Be2Si2As3P (C2) was studied in DFT-r2SCAN, where its calculated band gap equals 1.3 eV.
Within r2SCAN+rVV10, In7P5Te3 (R3m, no. 160) is found to have a calculated band gap of 0.7 eV.
Within DFT-r2SCAN, Tb2Co2I (P63/mmc) (remark: 4f levels left out) is found to have a calculated band gap of 0.0 eV.
Mg6TiO8 (Fm-3m, no. 225) was studied in DFT-HSE06, where its calculated band gap equals 5.5 eV.
Ca2CuNbO6 (P21/c) was studied in DFT-r2SCAN, where its calculated band gap equals 1.2 eV.
GeSi9 (C222_1, no. 20) was studied in r2SCAN+rVV10, where its calculated band gap equals 1.4 eV.
Within DFT-r2SCAN, BaYGe (P4/nmm, no. 129) is found to have a calculated band gap of 0.0 eV.
Within DFT-HSE06, I-copper tungsten sulfide is found to have a calculated band gap of 2.5 eV. Measurements on it find an optical gap of 2.1 eV (roughly, at an unstated temperature, by diffuse reflectance, on a powder).
FeVSi22O48 (P1, no. 1) was studied in DFT-r2SCAN, where its calculated band gap equals 2.0 eV.
LiGdGe30Te24Se8 (Cm, no. 8) was studied in DFT-HSE06, where its calculated band gap equals 0.8 eV.
Within DFT-HSE06, K5AgP2 (P6_3/mmc, no. 194) is found to have a calculated band gap of 1.1 eV.
Y6In2O (Fm-3m, no. 225) was studied in DFT-r2SCAN, where its calculated band gap equals 0.0 eV.